Computed values

Within an independent-particle absorption spectrum (r2SCAN, shifted to HSE06's gap), orthorhombic TiY2O5 (Pnma) (gap: HSE06, wavelength: 589, thickness: 500) is found to have a calculated absorption onset offset E_onset − Eg of 0.17 eV, a refractive index at 589 nm of 2.00 and a Δn(589 nm) of 0.016. Within G₀W₀@r2SCAN (with r2SCAN's spin-orbit coupling added), TeSO4 (Cc) is found to have a calculated smallest direct gap from G0W0 with spin-orbit coupling of 5.35 eV and a calculated difference between the direct and fundamental band gaps (G0W0+SOC) of 0.34 eV. Within DFT (r2SCAN), AuIr2Y5 (I4/mcm) is found to have a bulk modulus K of 76 GPa. Within DFT (r2SCAN), PtRb2C2 (P-3m1) is found to have a net spin moment of 0.0 Bohr magnetons per atom. Within DFT (r2SCAN), WCsN2 (Fd-3m) is found to have a net spin moment of 0.0 Bohr magnetons per atom. CuSc5Se4 (I4/m) was studied in DFT (r2SCAN), where its average volume per atom equals 20 Å^3/atom. Within DFT-PBEsol, A-site-ordered perovskite calcium copper ruthenate is found to have a volumetric mass density of 6.89 g cm⁻³, an E_hull (compound itself excluded from the hull) of 25 meV/atom and a DOS at the Fermi level of 0.76 per eV per atom. The (001) surface of Ca2MnPd7P3 (I-4m2) was studied in DFT (r2SCAN), where its surface energy per unit area equals 1.1 J/m². Within DFT (r2SCAN), an IrVHf(011) slab (Cmcm) is found to have a surface energy per unit area of 2.7 J/m². Rb8Na (I4/mmm) was studied in r2SCAN+rVV10, where its volumetric mass density equals 1.54 g cm⁻³, its E_hull (compound itself excluded from the hull) equals 9 meV/atom, its cohesive energy Ec equals 0.85 eV per atom and its DOS at the Fermi level equals 0.65 per eV per atom. CdTl2Te2 (P21/c) was studied in DFT (r2SCAN), where its volumetric mass density equals 7.39 g cm⁻³, its E_hull (compound itself excluded from the hull) equals 30 meV/atom and its cohesive energy Ec equals 2.37 eV per atom. TlGaTe2 (thallium gallium telluride) (I4/mcm) was studied in r2SCAN+rVV10, where its calculated bandgap equals 0.0 eV. In experiments on it, the band gap is 0.84 eV (thermal gap from electrical transport).